Computed values

InSbSSe2 (P3m1); rVV10; formation energy per atom: -0.4 eV atom⁻¹
YAuGe (P6<sub>3</sub>mc); DFT (r2SCAN); mass density: 9.483 g/cm³; average nearest-neighbor distance: 2.737 Å; a: 4.423 Å; length of lattice vector c: 7.412 Å; ⟨d<sub>NN</sub>⟩ (Ge site, 3-fold coordination): 2.614 Å; vs expt.: a = 4.406, c = 7.301 Å (single crystal, 295 K, single-crystal X-ray diffraction)
SrMo<sub>2</sub>SiGeC (P4mm); rev-vdW-DF2; calculated bandgap: 0.0 eV
Nb2PtNi (I4/mmm); PET-OMat-S (machine-learned potential); elastic stiffness c44: 118.4 GPa; ν<sub>H</sub>: 0.318
CoB (Pnma), (001) biaxial strain, ε = +0.8%; hybrid DFT (HSE06); lowest zone-center optical phonon frequency (negative if imaginary): 188.4 cm^-1
AlTaGe (P4/nmm); PET-OMAD-S (machine-learned potential); elastic stiffness c44: 67.99 GPa; ν<sub>H</sub>: 0.352
Ti<sub>4</sub>PdAg (Cmmm); OFR2; volume: 16 A^3/atom
Ca2Co3Ag (R-3m); DFT (PBEsol); lowest zone-center optical phonon frequency (negative if imaginary): 118.5 cm^-1
Li<sub>3</sub>Cu (Fm-3m); MACE-MPA-0 (machine-learned potential); bulk modulus: 23 GPa
CuSnSbTe (R3m); DFT (PBEsol) (remark: without LO-TO splitting); highest Γ-point phonon frequency: 197 cm^-1
Mg<sub>2</sub>SeTe (R3m); DFT (r2SCAN); a: 4.379 Å; length of lattice vector c: 21.52 Å; mass density: 3.557 g/cm³; average nearest-neighbor distance: 2.631 Å; minimum first-shell distance around Te: 2.744 Å; first-shell Te bond distance (max.): 2.791 Å
HfZrO<sub>4</sub> (P-4m2); SCAN+rVV10; volume: 11 A^3/atom
ZrZn2Ga (I4/mmm); PET-OMAD-S (machine-learned potential); formation energy per atom: -0.3 eV atom⁻¹
CaMgAu<sub>2</sub>Ga (F222); hybrid DFT (HSE06); calculated bandgap: 0.0 eV
Ga<sub>7</sub>N<sub>3</sub>Sb<sub>3</sub>As (P1); TASK; calculated bandgap: 0.6 eV
K<sub>2</sub>AlO<sub>2</sub>F (P-3m1); DFT (LDA) (remark: doubtful: it includes the strain energy of another functional's geometry); formation energy per atom: -2.7 eV atom⁻¹